Computed values

Hf2Te3 (R3m, rhombohedral)
functional: r2SCAN+rVV10
volume: 29.2 Å³ per atom

KInSe (Pmn21, orthorhombic)
functional: r2SCAN+rVV10
volume: 33.6 Å³ per atom

K3Pb5ThF17 (P1)
functional: r2SCAN
volume: 16.4 Å³ per atom

Ge4Re3Te3 (Im-3m, cubic)
functional: r2SCAN+rVV10
volume: 19.0 Å³ per atom

NaAuS (C2/m, monoclinic)
functional: r2SCAN
volume: 25.5 Å³ per atom

RbK3Hg4Sb4Te10Se2 (Pm, monoclinic)
functional: r2SCAN
volume: 38.0 Å³ per atom

Zn4In5RhV2O18 (C2/m, monoclinic)
functional: HSE06
volume: 11.6 Å³ per atom

WSeS (tungsten sulfoselenide) (P-6m2, hexagonal)
functional: r2SCAN+D4
volume: 19.5 Å³ per atom

TlTmTe2 (R-3m, rhombohedral)
functional: r2SCAN+rVV10
volume: 33.4 Å³ per atom

LaB2C2 (P4/mbm, tetragonal)
functional: r2SCAN
volume: 11.6 Å³ per atom
expt.: volume 11.55 Å³/atom (diffraction)

CuCl2 (copper(II) chloride) (Pnnm, orthorhombic)
functional: r2SCAN+rVV10
volume: 21.1 Å³ per atom
expt.: CuCl2 (C2/m): volume 21.92 Å³/atom (diffraction)

MgMo6O12 (R-3)
functional: r2SCAN
volume: 11.9 Å³ per atom

orthorhombic beryllium silicon nitride
functional: HSE06
volume: 8.3 Å³ per atom
expt.: volume 8.36 Å³/atom (diffraction)

FeAl(BO3)2 (R32)
functional: r2SCAN+U
volume: 8.5 Å³ per atom

Ir3Sn2Sb (Cmcm, orthorhombic)
functional: r2SCAN+rVV10
volume: 19.3 Å³ per atom

NiBeSi (P4/nmm, tetragonal)
functional: r2SCAN
volume: 11.0 Å³ per atom

Cs2CeO3 (Cmc21, orthorhombic)
functional: r2SCAN
volume: 24.1 Å³ per atom

ZrGeSi (Cmcm, orthorhombic)
functional: r2SCAN
volume: 17.5 Å³ per atom

PdTi3O7 (P21/m, monoclinic)
functional: HSE06
volume: 13.6 Å³ per atom

MgPd4Au3 (I4/mmm, tetragonal)
functional: r2SCAN
volume: 16.0 Å³ per atom

InGaSe3 (Cc, monoclinic)
functional: r2SCAN+rVV10
volume: 26.8 Å³ per atom

CaPt2AuB (P4mm, tetragonal)
functional: r2SCAN
volume: 16.2 Å³ per atom

AlSi2C2N (P63mc, hexagonal)
functional: r2SCAN
volume: 10.4 Å³ per atom

AuInSiTe4 (C2)
functional: r2SCAN
volume: 34.9 Å³ per atom